DFT results

formula  space group  case  method  remark  result  experiment
PbCrBO4  Pnma  -  PBE+U  -  largest local spin magnetic moment μ_spin 2.940 Bohr magnetons  -
manganese selenide  I-4m2  (110) plane strained biaxially by -3.6%, remaining dimensions unchanged  WC  -  largest local spin magnetic moment μ_spin 3.764 Bohr magnetons; strain energy E_s 23.19 meV atom⁻¹; avg. in-plane stress (+ = tension) -4.377 GPa  -
MoVS4  P-6m2  P = 2 GPa  HSEsol  -  largest local spin magnetic moment μ_spin 1.096 Bohr magnetons  -
KFeZr2F11  C2/m  -  DFT-r2SCAN  -  largest local spin magnetic moment μ_spin 3.730 Bohr magnetons  -
Ru3Ge  Pm-3m  -  BLYP  doubtful  largest local spin magnetic moment μ_spin 0.258 Bohr magnetons  -
Re2O4Cl5  P1  +1.5% biaxial strain in the (001) plane  HSE06@PBE  -  largest local spin magnetic moment μ_spin 0.679 Bohr magnetons  -
Cr5Co10In4Bi  R-3m  -  DFT-PBE  -  largest local spin magnetic moment μ_spin 2.310 Bohr magnetons  -
CaMnO3  Pnma  -  PW91  not the ground state  largest local spin magnetic moment μ_spin 2.646 Bohr magnetons  ordered moment = 2.6 μB (for Mn)
Fe3GeO5  Pmn21  -  PBE+U  -  largest local spin magnetic moment μ_spin 3.730 Bohr magnetons  -
AgFeMn2O6  R3  -  DFT-PBEsol  -  largest local spin magnetic moment μ_spin 3.389 Bohr magnetons  -
Sb2Cr2O7  Fd-3m  -  PBE+U  -  largest local spin magnetic moment μ_spin 3.790 Bohr magnetons  -
NiAlF5  C2/m  -  DFT-PBEsol  -  largest local spin magnetic moment μ_spin 1.699 Bohr magnetons  -
NaCrAs2O7  P21  -  DFT-r2SCAN  -  largest local spin magnetic moment μ_spin 2.870 Bohr magnetons  -
Mn2SbO4  P-1  -  PBE+U  -  largest local spin magnetic moment μ_spin 4.600 Bohr magnetons  -
PrBi2O4I  P4/mmm  -  PBE+U  -  largest local spin magnetic moment μ_spin 1.906 Bohr magnetons  -
Y2MnCoO6  P-6m2  (11-20) in-plane biaxial strain of +2%  DFT-HSE06  not the ground state  largest local spin magnetic moment μ_spin 3.270 Bohr magnetons  -
LiCrSSe  R3m  -  mBJ  -  largest local spin magnetic moment μ_spin 2.844 Bohr magnetons  -
Y3Os4Fe4C6  Fmmm  -  DFT-PBE  -  largest local spin magnetic moment μ_spin 0.000 Bohr magnetons  -
pyrophanite (manganese titanate)  R-3  -  DFT (LDA)  -  largest local spin magnetic moment μ_spin 4.029 Bohr magnetons  ordered moment = 4.6 μB (for Mn, neutron diffraction)
titanium trichloride  P-31m  -  DFT (LDA)  -  largest local spin magnetic moment μ_spin 0.836 Bohr magnetons  -
LiLaCr2O6  Pmc21  -  DFT-r2SCAN  -  largest local spin magnetic moment μ_spin 2.180 Bohr magnetons  -
FeGaO2I2  -  ultrathin sheet  DFT-PBEsol  -  largest local spin magnetic moment μ_spin 3.583 Bohr magnetons  -
Na2ReCl6  Fm-3m  -  PBE0@PBE  -  largest local spin magnetic moment μ_spin 2.171 Bohr magnetons  -
MnP-type iron monophosphide  Pnma  (010) in-plane biaxial strain of +3%  vdW-DF-C09  -  largest local spin magnetic moment μ_spin 0.599 Bohr magnetons  unstrained FeP (MnP-type orthorhombic, helimagnetic, Pnma): ordered moment = 0.37 μB (for Fe, neutron diffraction)